{"compound": "scacchite (MnCl2)", "space_group": "No. 166", "method": "r2SCAN", "calculated band gap [eV]": 3.34}
{"compound": "K3Ta2AsSe11", "space_group": "Cc", "system": "on the r2SCAN+rVV10 structure", "method": "HLE17", "calculated band gap [eV]": 1.48}
{"compound": "hashemite (CrBaO4)", "method": "HSE06+D3", "calculated band gap [eV]": 4.56, "measured": "band gap 2.63 eV"}
{"compound": "tetragonal TlS", "space_group": "I4/mcm", "method": "r2SCAN0", "calculated band gap [eV]": 2.28, "measured": "band gap 0.9 eV"}
{"compound": "orthorhombic K3SbS4", "space_group": "No. 36", "method": "r2SCAN", "calculated band gap [eV]": 2.70}
{"compound": "NaSmP2S6", "space_group": "P21/c", "system": "on the r2SCAN structure", "method": "G₀W₀@HSE06", "remark": "4f levels left out", "calculated band gap [eV]": 4.69}
{"compound": "monoclinic WCl4", "space_group": "No. 12", "method": "PBE0", "calculated band gap [eV]": 2.10}
{"compound": "tetragonal TlSe", "space_group": "I4/mcm", "method": "r2SCAN0", "calculated band gap [eV]": 1.63, "measured": "band gap 0.75 eV (tetragonal)"}
{"compound": "tetragonal PbTl4Te3", "space_group": "No. 140", "system": "at the r2SCAN+rVV10 geometry", "method": "PBE0", "calculated band gap [eV]": 0.90, "measured": "band gap 0.19 eV (tetragonal, single crystal, ellipsometry / UV-vis diffuse reflectance)"}
{"compound": "triclinic CuCsS6", "space_group": "No. 2", "method": "LDA", "calculated band gap [eV]": 0.72, "measured": "band gap 2.2 eV"}
{"compound": "orthorhombic HgYCsSe3", "space_group": "No. 63", "method": "LDA", "calculated band gap [eV]": 1.34, "measured": "band gap 2.54 eV (orthorhombic, single crystal, (001) face, measured on (001) crystal face)"}
{"compound": "monoclinic W2YbKO8", "method": "vdW-DF3-opt2", "calculated band gap [eV]": 0.00}
{"compound": "triclinic Ag2KSbS3", "space_group": "No. 2", "system": "r2SCAN-optimized structure", "method": "evGW0", "calculated band gap [eV]": 2.98}
{"compound": "rock-salt NdN", "method": "vdW-DF-cx", "remark": "4f levels left out", "calculated band gap [eV]": 0.00}
{"compound": "chalcopyrite InAgTe2", "system": "at the r2SCAN+rVV10 geometry", "method": "r2SCAN0", "calculated band gap [eV]": 1.83, "measured": "band gap 1.04 eV"}
{"compound": "rhombohedral Zn2GeO4", "space_group": "No. 148", "method": "r2SCAN0", "calculated band gap [eV]": 5.25, "measured": "band gap 4.68 eV"}
{"compound": "defect chalcopyrite HgGa2Se4", "space_group": "I-4", "system": "on the r2SCAN+rVV10 structure", "method": "PBEsol-1/2", "calculated band gap [eV]": 2.02, "measured": "band gap 1.95 eV"}
{"compound": "triclinic K2B4O7", "space_group": "No. 2", "method": "BEEF-vdW", "calculated band gap [eV]": 4.74}
{"compound": "NaBO2", "space_group": "R-3c", "method": "r2SCAN0", "calculated band gap [eV]": 7.20}
{"compound": "KBiSe2", "space_group": "R-3m", "method": "PBE0", "calculated band gap [eV]": 2.32, "measured": "band gap 1.09 eV (powder, diffuse reflectance)"}
{"compound": "inyoite (CaB3O3(OH)5·4H2O)", "method": "B3LYP", "calculated band gap [eV]": 6.92}
{"compound": "orthorhombic ScNdO3", "space_group": "No. 62", "system": "r2SCAN-optimized structure", "method": "HSE06", "remark": "4f levels left out", "calculated band gap [eV]": 6.15, "measured": "ScNdO3 (Pnma): optical gap 5.52 eV (extrapolated as a direct edge, at an unstated temperature, by spectroscopic ellipsometry, on a film)"}
{"compound": "FeSi-type OsSi", "system": "r2SCAN-optimized structure", "method": "PBE0", "calculated band gap [eV]": 1.82, "measured": "band gap 0.34 eV (cubic FeSi type, 300 K)"}
{"compound": "half-Heusler ZrCoSb", "space_group": "F-43m", "method": "vdW-DF-cx", "calculated band gap [eV]": 1.08}
{"compound": "Al5Y3O12 garnet", "system": "r2SCAN-optimized structure", "method": "r2SCAN with spin-orbit coupling", "calculated band gap [eV]": 5.09, "measured": "optical gap 6.4 eV (garnet, single crystal)"}
{"compound": "ErBiW2O9", "space_group": "Pnma", "system": "on the r2SCAN structure", "method": "G₀W₀@HSE06", "remark": "4f levels left out", "calculated band gap [eV]": 4.98}
{"compound": "FeSi-type RuGe", "method": "r2SCAN", "calculated band gap [eV]": 0.17, "measured": "band gap 0.15 eV (B20 cubic, ceramic, electrical resistivity)"}
{"compound": "K2AgIn3Se6", "space_group": "C2/c", "method": "HSE06+D3", "calculated band gap [eV]": 2.18}
{"compound": "orthorhombic CuLa3O2S3", "space_group": "No. 62", "method": "PBE0", "calculated band gap [eV]": 2.56}
{"compound": "Tl3CuNb2Se12", "space_group": "P21/c", "method": "HSEsol", "calculated band gap [eV]": 1.64}
{"compound": "Rb2Zn3(SeO3)4", "space_group": "P21/c", "method": "r2SCAN", "calculated band gap [eV]": 4.58}
{"compound": "tetragonal LaOCl", "space_group": "P4/nmm", "system": "on the r2SCAN structure", "method": "r2SCAN with spin-orbit coupling", "calculated band gap [eV]": 4.52}